Task: estimate the HSE06 hybrid DFT result for a 2D slab of ScSbSeTe2 (remark: doubtful).
Answer: ionization potential 6.1 eV

Task: estimate the PET-OMAD-S+D3(BJ) (machine-learned potential) result for BaPbSn2O6 (Amm2, No. 38) ((001) biaxial strain, ε = +1%).
Answer: cell volume per atom 14 Å³/atom

Q: What does SCAN give for Ca6SiGeN2 (Fm-3m, No. 225)?
A: The cell volume per atom is 22 Å³/atom.

Task: estimate the DFT (PBEsol) result for Y2GeSiO7 (Cm) (+2% biaxial strain in the (001) plane).
Answer: largest O–ligand distance in the first coordination shell 1.762 angstrom and out-of-plane strain normal to (001) -2.352 %

Q: What does DFT (PBE) give for CaMnSe3 (I4/m, No. 87) (biaxially strained by +1.5% in the (110) plane, cell otherwise fixed) (remark: not the ground state; doubtful: the cell may not be fully relaxed)?
A: The average in-plane normal stress (+ tensile, − compressive) is 1.862 GPa.

Q: What does DFT (PBEsol) give for Pb2FeNbO6 (P4/mmm)?
A: The cell volume per atom is 12 Å³/atom.

Task: estimate the SevenNet-0 (machine-learned potential) result for WNbSi2 (Pmc21) (remark: without LO-TO splitting).
Answer: highest-frequency Γ mode without LO–TO splitting 373 cm⁻¹

Q: What does PET-OMAD-S (machine-learned potential) give for W6ZnSiSe6 (P-6)?
A: The lowest Γ-point phonon frequency excluding acoustic modes (imaginary reported as negative) is -84.99 cm⁻¹.

Q: What does DFT (PBEsol) give for HfMoN2 (P-6m2) (-2% biaxial strain in the (0001) plane)?
A: The out-of-plane strain normal to (0001) is 2.004 %.

Task: estimate the BLYP result for AuSn8Sb (C222, No. 21) (remark: doubtful: it relaxed to a cell whose proportions differ from the given one's by over 8%).
Answer: electronic DOS in a window of about ±0.2 eV centered on the Fermi energy 0.577 states/eV per atom

Task: estimate the PBE+U result for Ba4RuCoO8 (Cmmm, No. 65).
Answer: highest spin magnetic moment among all atomic sites 3.030 Bohr magnetons

Q: What does DFT (PBE) give for AgAuTe (Cmcm, No. 63)?
A: The calculated energy band gap is 0.0 eV.

Task: estimate the DFT-LDA result for TaMo2ReS8 (P3m1, No. 156).
Answer: electronic DOS in a window of about ±0.4 eV centered on the Fermi energy 0.381 states/eV per atom, spin polarisation of the electronic states near the Fermi level 3.09 % and highest spin magnetic moment among all atomic sites 0.115 Bohr magnetons

Q: What does DFT (PBEsol) give for Mo6NiSe8 (R-3, No. 148)?
A: The heat of formation is -0.4 eV atom⁻¹.

In experiments on SrCoO3 (cubic perovskite, Pm-3m), the saturation moment per atom is 0.5 μB.
Q: What does DFT (PBE) give for cubic perovskite strontium cobaltite (Pm-3m, No. 221) (ferromagnetic)?
A: The magnetization M is 0.5 μB/atom.

Task: estimate the mBJ result for CsLuTi2O6 (Amm2) (at 6 GPa).
Answer: hole eff. mass (directional harmonic avg.) 1.570 m_e

Measurements on unstrained Co2SiO4 (Pnma) find a volume of 10.56 Å³/atom (300 K, diffraction).
Q: What does PET-OMat-S (machine-learned potential) give for cobalt orthosilicate (Co2SiO4) (Fd-3m, No. 227) ((110) biaxial strain, ε = +2.4%)?
A: The cell volume per atom is 10 Å³/atom.

In experiments on unstrained RbBr (rocksalt, Fm-3m), the band gap is 7.4 eV.
Task: estimate the GW (G₀W₀@PBE) result for rock-salt rubidium bromide (Fm-3m, No. 225) (uniaxial strain ∥ [001]: -3%).
Answer: calculated energy band gap 6.8 eV

Q: What does PET-OMAD-S (machine-learned potential) give for Sn2Si3CGe4 (R3m, No. 160)?
A: The B_0 is 70 GPa.

Q: What does DFT-LDA give for SbVS4 (P-6m2, No. 187) (spins antiparallel between neighbouring (10-10) planes) (remark: doubtful)?
A: The electronic DOS in a window of about ±0.4 eV centered on the Fermi energy is 0.616 states/eV per atom.

Q: What does AM05 give for Be4ReGa (F-43m, No. 216)?
A: The cell volume per atom is 10 Å³/atom.

Task: estimate the B3LYP result for α-CsPbI3 (Pm-3m) (at 4 GPa).
Answer: calculated direct gap E_g,dir 1.765 eV

Task: estimate the r2SCAN meta-GGA result for SrCo2P2 (I4/mmm, No. 139) (uniaxial strain ∥ [001]: +1.6%).
Answer: electronic DOS in a window of about ±0.2 eV centered on the Fermi energy 0.586 states/eV per atom, spin polarisation of the electronic states near the Fermi level 35.59 % and highest spin magnetic moment among all atomic sites 0.415 Bohr magnetons

Q: What does r2SCAN meta-GGA give for Pb3Sn2MgS6 (P4mm) (at 0.5 GPa)?
A: The calculated direct gap E_g,dir is 0.385 eV.